Simulation summary

AlOF (Pmmn, No. 59) / PBE+D3(BJ) / mean atomic volume 10 A^3/atom
Cs$_{2}$PdHgCl$_{6}$ (I4/mmm, No. 139) / SevenNet-0 (machine-learned potential) / mean atomic volume 33 A^3/atom [experiment: volume 30.03 Å³/atom (diffraction)]
Sr$_{2}$Li$_{2}$AlSn (P6$_{3}$mc, No. 186) / SevenNet-l3i5 (machine-learned potential) / mean atomic volume 28 A^3/atom
Na$_{2}$SiO$_{3}$ (Cmc2$_{1}$, No. 36) / SevenNet-l3i5 (machine-learned potential) / mean atomic volume 13 A^3/atom [experiment: volume 12.58 Å³/atom (diffraction)]
Y$_{2}$Zr$_{2}$O$_{7}$ (Fd$\bar{3}$m, No. 227) / SevenNet-l3i5 (machine-learned potential) / mean atomic volume 14 A^3/atom
ordered NbAs$_{0.75}$P$_{0.25}$ (Cm, No. 8) / PBEsol / mean atomic volume 17 A^3/atom
Cs$_{6}$TeSF$_{2}$ (Fm$\bar{3}$m, No. 225) / SevenNet-0+D3(BJ) (machine-learned potential) / mean atomic volume 37 A^3/atom
NbAsO$_{5}$ (P4/nmm, No. 129) / PBE / mean atomic volume 14 A^3/atom
Li$_{2}$CO$_{3}$ (C2/m, No. 12) / PBE+D4 / mean atomic volume 9 A^3/atom [experiment: Li2CO3 (C2/c): volume 9.74 Å³/atom (diffraction)]
ordered Mg$_{0.8}$Zn$_{0.2}$O (Immm, No. 71) / LDA / mean atomic volume 9 A^3/atom
TiTaNbC$_{3}$ (I4mm, No. 107) / MACE-MPA-0 (machine-learned potential) / mean atomic volume 11 A^3/atom
GeSiN$_{2}$O (Cm, No. 8) / PET-OMat-S (machine-learned potential) / mean atomic volume 13 A^3/atom
Sb4Se3Te3 (C2/m) / MACE-MPA-0 (machine-learned potential) / mean atomic volume 32 A^3/atom
InGa3Sb3As (Amm2) / PBE+D3(BJ) / mean atomic volume 29 A^3/atom
Rb$_{2}$SbCl$_{6}$ (Fm$\bar{3}$m, No. 225) / PET-OMat-S (machine-learned potential) / mean atomic volume 32 A^3/atom [experiment: volume 28.96 Å³/atom (293 K, diffraction)]
Sc2AlRu (P4/mmm) / r2SCAN / mean atomic volume 18 A^3/atom